First-principles data

crystal; space group; case; theory; remark; result; experimental value
HNiOCl; Cm; two-up, one-down spin sequence; M06-SX; -; magnetization M 0.17 μB/atom; -
Sn7Si2C3; P3m1; -; hybrid DFT (HSE06); -; density of states N(E) averaged over approximately E_F ± 0.4 eV 0.306 states/eV per atom; -
CrYB4; Cmmm; -; vdW-DF-cx; -; calculated bandgap energy 0.00 eV; CrYB4 (Pbam): band gap 0.17 eV
AgF2H; R-3m; (0001) biaxial strain, ε_∥ = +2%, ε_⊥ = 0; hybrid DFT (HSE06); -; calculated bandgap energy 3.57 eV; -
Ru5Fe2Si; Pbam; -; DFT (r2SCAN); not the ground state; magnetization M 0.71 μB/atom; -
GaPd8Ru2; C2/m; -; PET-OMat-S (machine-learned potential); -; "Voigt–Reuss–Hill shear modulus 58.77 GPa; aggregate Young's modulus Y (VRH) 158.5 GPa; Poisson's ratio (Voigt–Reuss–Hill average) 0.349; polycrystalline longitudinal sound velocity 4.717 km s⁻¹; transverse sound velocity v_t of the polycrystalline aggregate 2.273 km s⁻¹; Debye temperature derived from elastic moduli 309.1 K"; -
NiCo2HfSi5; P3m1; uniaxial [0001] strain of +1.6%; hybrid DFT (HSE06); -; density of states N(E) averaged over approximately E_F ± 0.2 eV 0.258 states/eV per atom; -
Al4CuNi; P3m1; -; PET-OMat-S (machine-learned potential); -; "Voigt–Reuss–Hill shear modulus 40.11 GPa; aggregate Young's modulus Y (VRH) 106.8 GPa; elastic tensor component C11 142.5 GPa; elastic tensor component C12 75.69 GPa; elastic tensor component C13 81.84 GPa; elastic tensor component C33 204.3 GPa"; -
Hf2SnS5Te; P3m1; +3% biaxial strain in the (0001) plane; DFT-LDA; -; density of states N(E) averaged over approximately E_F ± 0.2 eV 0.112 states/eV per atom; -
SbP5; Cm; -3% isotropic strain within the (001) plane; HSE06+D3(BJ); -; calculated bandgap energy 0.00 eV; -
Fe5ZrMn4; P4/mmm; under 6 GPa; DFT (PBEsol); -; bulk modulus B_0 254 GPa; -
CdInTlGeTe4; I222; at the lattice parameters of TlInCdGeSe4; DFT-LDA; -; calculated bandgap energy 0.00 eV; -
SrNi2In2; C2/m; -; DFT (r2SCAN); -; formation enthalpy -0.29 eV/atom; -
Ga2S3; I41md; -2% uniaxial strain along [001]; mBJ; -; harmonic mean of the directional hole effective masses 0.919 m_0; -
Ti2Sn; P63/mmc; -; WC; -; "elastic tensor component C44 52.66 GPa; Poisson's ratio (Voigt–Reuss–Hill average) 0.287; polycrystalline longitudinal sound velocity 5.629 km s⁻¹; transverse sound velocity v_t of the polycrystalline aggregate 3.078 km s⁻¹; Debye temperature derived from elastic moduli 390.4 K"; -
In3BP4; R-3m; under 6 GPa; GFN1-xTB (tight binding); -; volume 16.9 Å3/atom; -
MgB2S4; I4/m; -; B3LYP; -; volume 18.5 Å3/atom; -
Fe9Co2Mn; P4/mmm; -; TASK; -; magnetization M 2.71 μB/atom; -
Al4CdP4Te; R3m; -; SCAN; -; calculated E_g (direct) 1.260 eV; -
Ti2VS2Se4; P3m1; -; DFT-LDA; -; magnetization M 0.07 μB/atom; -
Bi2Ca2SrBaO; I4mm; at the lattice parameters of BaSrCa2Sb2O; hybrid DFT (HSE06); -; calculated bandgap energy 1.13 eV; -
ordered Zr0.5Ti1.5Ge; Fmm2; uniaxial [100] strain of +2.4%; DFT (r2SCAN); -; "longest Ge bond length in the first coordination shell 2.765 Å; average transverse strain -0.600 %"; -
Pb4GeSe5; I4; -; mBEEF; -; harmonic mean of the directional hole effective masses 0.219 m_0; -
Sc3Co4Si4; Immm; -; GAM; -; density of states N(E) averaged over approximately E_F ± 0.4 eV 0.715 states/eV per atom; -
PtCoSi2; Pmc21; -; HISS; -; calculated bandgap energy 0.00 eV; -
Tb2O2S; I4/mmm; -; DFT (PBEsol); -; volume 16.4 Å3/atom; -
Pd4Co3Fe2; C2/m; -; SevenNet-0 (machine-learned potential); doubtful: it relaxed to a cell whose proportions differ from the given one's by over 8%; formation enthalpy 0.01 eV/atom; -
thortveitite (Sc2Si2O7); C2/m; -; DFT (PBEsol); -; volume 11.5 Å3/atom; volume 11.47 Å³/atom (diffraction)
PbIn2ZnAs4; I-42m; -; SG4; -; bulk modulus B_0 56 GPa; -
NiMg2Sr; Cmcm; -; PET-OMat-S (machine-learned potential); -; lowest zone-centre optic mode frequency (negative when imaginary) 52.64 1/cm; -
Mo4W5; I4/mmm; uniaxial [110] strain of +4.5%; PET-OMAD-S (machine-learned potential); -; volume 15.8 Å3/atom; -
PbAg8; I4/mmm; -; AM05; doubtful: the k-mesh, or the interpolation on it, may be too coarse; density of states N(E) averaged over approximately E_F ± 0.2 eV 0.233 states/eV per atom; -